Calculated properties

HSE06 gives scheelite-type SrZnF₄ a volume of 15 Å^3/atom. As measured, it has a volume of 14.42 Å³/atom (diffraction).
r2SCAN predicts that Ca2AlTiSi2O9F (P1) has a volume of 11 Å^3/atom.
r²SCAN+rVV10 predicts that GaSnSb (P3̄m1, No. 164) has a volume of 31 Å^3/atom.
HSE06 predicts that KScO2 (R-3m) has a volume of 14 Å^3/atom.
r2SCAN predicts that Cu3Ti-type Cu₃Sn has a volume of 14 Å^3/atom. Measurements on it find a volume of 14.05 Å³/atom (diffraction).
r2SCAN gives Sr₃In₄O₉ (R32, No. 155) a volume of 15 Å^3/atom.
r²SCAN+rVV10 predicts that Ca₈Tm₄CuIn₄Se₂₀ (P1, No. 1) (nonmagnetic calculation) has a volume of 25 Å^3/atom.
r²SCAN+U+rVV10 predicts that Ni₇MoO₁₆ (P1̄, No. 2) has a volume of 10 Å^3/atom.